Within HSE06@PBE, 1T-HfSe₂ in P3̄m1 (under uniaxial strain of -1.6% in the [112̄0] direction) is found to have a theoretical smallest direct gap of 2.013 eV. When unstrained HfSe2 (1T, P-3m1) is measured, the smallest direct gap is 2.02 eV (reflectivity).

Within r2SCAN, FeNbSe4 in P-6m2 (+1.2% biaxial strain in the (0001) plane) is found to have a magnetic moment of 0.34 μB per atom.

As₂BaGa₂ in P2₁/c (biaxial ε_∥ = +1.2%, (001) plane) was studied in PBE, where its volume equals 27.2 Å³ per atom. Experiment gives unstrained As2BaGa2 (P21/c) a volume of 25.62 Å³/atom (200 K, diffraction).

Within PBE, O₄TiV in Cmmm (with the lattice vectors of GeTiO₄) is found to have a mean distance to the nearest neighbour of 1.935 Å and a mean distance from the V site to its 6 nearest neighbours of 1.933 Å.